We ran HSEsol on Cu16Zn7InSn8NTe7Se24 (No. 8) and found that its mean atomic volume is 24 Å³ per atom. When MgNiSc2Te4 (No. 227) is calculated with r2SCAN+rVV10, the mean atomic volume is 29 Å³ per atom. When HgCd3Zn2Te2Se4 (No. 6) is calculated with r2SCAN+rVV10, the mean atomic volume is 28 Å³ per atom. We ran r2SCAN+rVV10 on Na2Cr2O7 (sodium dichromate) (No. 147) and found that its mean atomic volume is 12 Å³ per atom. Experimentally, Na2Cr2O7 (P-1) has a volume of 14.51 Å³/atom (diffraction).